Q: What does SevenNet-l3i5 (machine-learned potential) give for SrSnZr2O6 (Pmm2)?
A: The bulk elastic modulus is 101 GPa.

Task: estimate the r2SCAN result for HfMn2V (Fm-3m, No. 225) (remark: doubtful).
Answer: bulk elastic modulus 73 GPa

Task: estimate the PET-OMAD-S (machine-learned potential) result for Bi6AlTl5 (I4/mmm, No. 139).
Answer: bulk elastic modulus 45 GPa

Task: estimate the PBE result for B2 YAu (Pm-3m) (on the lattice of YZn).
Answer: bulk elastic modulus 93 GPa

Q: What does PET-OMat-S (machine-learned potential) give for Sn2YCsO6 (P4/mmm, No. 123)?
A: The bulk elastic modulus is 137 GPa.

Q: What does PET-OMAD-S+D3(BJ) (machine-learned potential) give for In5Al2NAs6 (Imm2)?
A: The bulk elastic modulus is 70 GPa.

Q: What does WC give for Mg5Cd3Se8 (P222)?
A: The bulk elastic modulus is 53 GPa.

Q: What does MACE-MPA-0 (machine-learned potential) give for ordered Ta0.5Nb0.5MnRu2 (R-3m, No. 166)?
A: The bulk elastic modulus is 238 GPa.

Q: What does GFN1-xTB (tight binding) give for In2PAs (P3m1)?
A: The bulk elastic modulus is 60 GPa.

Q: What does PBEsol give for LaIn2N3 (P-3m1)?
A: The bulk elastic modulus is 152 GPa.

Task: estimate the MACE-MPA-0 (machine-learned potential) result for ordered In0.5Ga0.5AlSe3 (Cm, No. 8).
Answer: bulk elastic modulus 21 GPa

Q: What does EAM (force field) give for Fe3Co2 (C2/m)?
A: The bulk elastic modulus is 184 GPa.

Task: estimate the PBE result for ilmenite-type MgGeO3 (R-3, No. 148) (with the lattice vectors of MgCoO3).
Answer: bulk elastic modulus 201 GPa
When MgGeO3 (ilmenite structure, R-3) is measured, the bulk modulus is 187 GPa (isothermal, pressure derivative assumed 4, static compression).

Task: estimate the PBE result for Li2CdPb (Fm-3m).
Answer: bulk elastic modulus 31 GPa

Q: What does PBEsol give for V4AgLuO12 (P-1, No. 2)?
A: The bulk elastic modulus is 35 GPa.

Q: What does PET-OMat-S (machine-learned potential) give for ordered TaW1.5Mo0.5N3 (P3m1, No. 156)?
A: The bulk elastic modulus is 264 GPa.

Task: estimate the PET-OMAD-S (machine-learned potential) result for ordered Ba0.5Ca0.5Sb2 (Pm, No. 6).
Answer: bulk elastic modulus 36 GPa

Q: What does rigid-ion Morse (force field) give for ZrGeO4 (P2/c)?
A: The bulk elastic modulus is 205 GPa.
Experiment gives ZrGeO4 (I41/a) a bulk modulus of 238 GPa (high-pressure angle-dispersive powder X-ray diffraction).

Q: What does PET-MAD-S 1.6 (machine-learned potential) give for TiAgSc2N4 (P-6m2, No. 187)?
A: The bulk elastic modulus is 159 GPa.

Q: What does PET-OMat-S (machine-learned potential) give for Al3PtRu4NbTi (Amm2, No. 38)?
A: The bulk elastic modulus is 203 GPa.

Q: What does PBE give for InPO4 (Cmmm)?
A: The bulk elastic modulus is 194 GPa.
In the lab, InPO4 (Cmcm) shows a bulk modulus of 97 GPa (powder, synchrotron XRD in a diamond anvil cell).

Task: estimate the EAM (force field) result for CuNiCo (Imm2, No. 44).
Answer: bulk elastic modulus 162 GPa

Task: estimate the Stillinger-Weber (force field) result for HgZn5Te6 (P3m1, No. 156).
Answer: bulk elastic modulus 50 GPa

Q: What does PBE give for Ti2Ni2InP (R3m)?
A: The bulk elastic modulus is 134 GPa.

Q: What does r2SCAN give for rocksalt GaAs?
A: The bulk elastic modulus is 83 GPa.
In the lab, GaAs (phase not stated) shows a bulk modulus of 78.4 GPa (single crystal, 77.4 K, from single-crystal elastic constants).

Q: What does LDA give for InY3N4 (Pm-3m, No. 221)?
A: The bulk elastic modulus is 178 GPa.

Task: estimate the PBE result for ordered In0.5Al0.5Sb0.5As0.5 (Pmm2, No. 25) (with the lattice vectors of InGaSbAs).
Answer: bulk elastic modulus 47 GPa

Task: estimate the PET-OMat-S (machine-learned potential) result for Fe2WB4 (Immm, No. 71).
Answer: bulk elastic modulus 294 GPa

Task: estimate the PET-OMat-S (machine-learned potential) result for CoAgAl2 (P4/mmm).
Answer: bulk elastic modulus 105 GPa

Q: What does PBE give for TiVGe4 (F222)?
A: The bulk elastic modulus is 113 GPa.

Task: estimate the SevenNet-0 (machine-learned potential) result for Ni2CoGe6 (P-3m1, No. 164).
Answer: bulk elastic modulus 107 GPa

Q: What does MACE-MPA-0 (machine-learned potential) give for CoAl3 (Imm2, No. 44)?
A: The bulk elastic modulus is 112 GPa.